## tetragonal iron disilicide
r²SCAN results
cell volume per atom: 12.2 A^3/atom
experiment: volume 12.88 Å³/atom (diffraction)

## Hf4SiN3 (P63/mmc), (10-10) slab
r²SCAN results
adsorption energy of intact N2 (r²SCAN): -1.01 eV

## Y2CaTe4 (P2/m)
r²SCAN results
cell volume per atom: 34.9 A^3/atom

## Zn3Cu2Ca (P6/mmm)
r2SCAN+rVV10 results
G-modulus: 42 GPa
elastic modulus (E): 108 GPa

## Hf4BN2 (R-3m), face: (1 0 7)
r²SCAN results
{107} Wulff area fraction: 90 %

## NbGdSrBaO6 (P21)
r2SCAN+rVV10 results
E_f: -3.40 eV/atom

## chalcopyrite ZnSiAs2 (I-42d)
G0W0 with spin-orbit coupling results
calculated electronic band gap: 1.85 eV
experiment: band gap 1.7 eV

## Co2Gd3Ge7 (Cmmm)
r²SCAN results
maximum atomic magnetic moment μ_max: 7.12 μ_B
saturation magnetisation μ_0M_s: 0.00 T
absolute DOS spin polarization at EF: 0.00 %
energy advantage of parallel spin alignment over the best alternative arrangement: -11 meV per magnetic atom

## SrMo2O12As2 (P21/c)
r²SCAN results
calculated electronic band gap: 3.13 eV

## Pt2PdNdB (P4mm)
r²SCAN results
E_f: -0.87 eV/atom

## ZnHoCsSe3 (Cmcm)
r²SCAN results
position of the hole polaron level relative to the valence band edge: 0.84 eV
energy gain upon hole self-trapping: 0.007 eV

## Ga5RhU (P4/mmm)
r²SCAN results
maximum atomic magnetic moment μ_max: 2.21 μ_B
saturation magnetisation μ_0M_s: 0.00 T
absolute DOS spin polarization at EF: 0.00 %
energy advantage of parallel spin alignment over the best alternative arrangement: -95 meV per magnetic atom

## molybdenum sulfoselenide (P-3m1)
r2SCAN+rVV10 results
cell volume per atom: 19.5 A^3/atom

## K2BaSnTe4 (I-42m), (110) surface
r2SCAN+rVV10 results
remark: about 1.6 eV more on a face of like energy
EA (semi-local DFT): 2.64 eV
semi-local DFT ionization potential (IP): 3.77 eV

## SbAsSe3 (Pnma), (100) slab
r2SCAN+rVV10 results
E_surf: 0.22 J/m2

## ZrMnGe (Pnma)
r2SCAN+rVV10 results
volumetric mass density: 7.17 g/cm3
formation energy with respect to competing phases: -102 meV/atom
crystal binding energy relative to isolated atoms: 5.23 eV/atom
D(EF): 0.25 per eV per atom

## MoTaB (Cmcm), (061) slab
r²SCAN results
E_surf: 3.46 J/m2

## Ir3Ge7 (Im-3m), (211) slab
r²SCAN results
adsorption energy of intact H2O (r²SCAN): -0.44 eV

## Ag40Au15Al (P1)
r²SCAN results
B0: 114 GPa

## BiSrBaSbO6 (R3)
r2SCAN+rVV10 results
cell volume per atom: 15.2 A^3/atom

## PdNi15Sr16O48 (Cm), (11-1) slab, no spin
r2SCAN+U results
remark: may be polar
E_surf: 1.24 J/m2

## Ca6Mg2Cd (P-62m)
r2SCAN+rVV10 results
B0: 24 GPa

## Nb3Cu12SbTe16 (R3m), no spin
HSEsol results
volumetric mass density: 6.42 g/cm3

## BiTeSe4 (P2/m)
r2SCAN+rVV10 results
cell volume per atom: 27.7 A^3/atom

## CuAu-ordered GaInSb2 (P-4m2), In-site Zn
the study of a defect (r2SCAN+rVV10, against HSE06's band edges) results
defect formation energy at mid-gap under the most favorable growth conditions: -0.01 eV

## WNb (Cmmm), (113) slab
r²SCAN results
E_surf: 3.19 J/m2

## Al4Co (Cmmm), (110) slab, no spin
r²SCAN results
work function φ: 4.28 eV

## chalcopyrite SnMgP2
the study of doping limits (r2SCAN, against HSE06's band edges) results
n-type doping limit below the CBM: 0.18 eV
p-type Fermi level limit above Ev: 0.65 eV

## GaGe2Sb (I-42d), Br interstitial defect
the study of a defect (r2SCAN+rVV10, against HSE06's band edges) results
defect formation energy at mid-gap under the most favorable growth conditions: 2.71 eV
interstitial formation energy at mid-gap (elemental reference): 1.63 eV

## AgNb8Ti7C16 (P-1)
r²SCAN results
B0: 272 GPa

## RuCd3Hg8Te12 (P1), (301) slab
r2SCAN+rVV10 results
E_surf: 0.35 J/m2

## La2Ni21B6 (Fm-3m), (110) surface
r²SCAN results
work function φ: 4.09 eV